B3 BeTe; DFT-PBE; lattice constant a: 5.665 Å [experimental value: a = 5.626 Å (sphalerite, 298 K)]
orthorhombic perovskite SmScO3; r²SCANh (remark: 4f levels left out); calculated band gap: 5.95 eV [experimental value: SmScO3 (Pnma): optical gap = 5.55 eV (from extrapolating the direct absorption edge, at an unstated temperature, by spectroscopic ellipsometry, on a film)]
V6O13 (No. 12); revPBE; spin moment of V: 0.79 μB; spin moment of O: 0.13 μB
zinc-blende CdTe (No. 216); HSE06+D3; electronic permittivity: 7.01 [experimental value: electronic permittivity = 7.21 (sphalerite)]
xenotime YPO4 (No. 141); DFT-PBE; lattice constant a: 6.976 Å; lattice constant c: 6.055 Å [experimental value: a = 6.885, c = 5.982 Å]
bismuthinite (Bi2S3) (No. 62); OFR2; lattice constant a: 11.336 Å; lattice constant b: 3.974 Å; lattice constant c: 11.023 Å [experimental value: a = 11.322 Å (powder X-ray diffraction, on the paper's own axes)]
LiClO4 (No. 62); vdW-DF-cx; lattice constant a: 8.721 Å; lattice constant b: 6.837 Å; lattice constant c: 4.864 Å [experimental value: a = 8.645, b = 6.851, c = 4.825 Å (173 K, diffraction, on the paper's own axes)]
Pb4(BO3)2(SO4) (No. 14); vdW-DF3-opt2; formation energy: -1.78 eV/atom
rutile NiF2; r²SCANh; formation energy: -2.53 eV/atom [experimental value: formation enthalpy = -651.4 kJ/mol, or -2.25 eV/atom (298 K)]
NaCl-type KI, lattice parameters and atomic positions from r2SCAN+rVV10; r²SCAN+rVV10 with independent particles and HSE06's gap, at 589 nm; refractive index: 1.76; birefringence: 0.000 [experimental value: refractive index = 1.677 (cubic, at 589 nm, 298 K)]
hcp Gd; DFT (r2SCAN); bulk modulus: 38 GPa [experimental value: bulk modulus = 37.9 GPa (α, 298 K)]
cubic SrF2 (Fm-3m); AM05; lattice constant a: 5.795 Å [experimental value: a = 5.78 Å]